Calculated properties

DFT (r2SCAN) predicts that Ce$_{2}$MnSe$_{4}$ (Pc) has a mean atomic volume of 27 Å^3/atom. r2SCAN+rVV10 predicts that BaGa2GeTe5 (P-1) has a mean atomic volume of 33 Å^3/atom. r2SCAN+U gives Na$_{2}$MgMoO$_{4}$ (Pmn2$_{1}$) a mean atomic volume of 13 Å^3/atom. r2SCAN+rVV10 gives Mg$_{3}$VN$_{2}$Se$_{2}$ (Cmcm) a mean atomic volume of 15 Å^3/atom. When KBi2CuS4 (Cmc21) is measured, the volume is 24.71 Å³/atom (diffraction). r2SCANh gives KBi2CuS4 (Cmc21) a mean atomic volume of 25 Å^3/atom. In experiments on NbB (Cmcm), the volume is 11.39 Å³/atom (diffraction). DFT (r2SCAN) predicts that CrB-type niobium monoboride (Cmcm) (spin polarisation off) has a mean atomic volume of 11 Å^3/atom. r2SCAN+rVV10 predicts that IrO(NO3)2 (Cmcm) has a mean atomic volume of 12 Å^3/atom. DFT (r2SCAN) predicts that dititanium carbide (P4$_{2}$/mnm) has a mean atomic volume of 13 Å^3/atom. DFT (PBEsol) predicts that KSr5Ti4V2N12 (P4mm) has a mean atomic volume of 14 Å^3/atom. DFT (r2SCAN) gives Y$_{8}$Si (P2$_{1}$/c) a mean atomic volume of 32 Å^3/atom. DFT (r2SCAN) predicts that Rh(NO$_{2}$)$_{3}$ (R3) has a mean atomic volume of 12 Å^3/atom. DFT (r2SCAN) gives ZrSnGe (C2/m) a mean atomic volume of 21 Å^3/atom.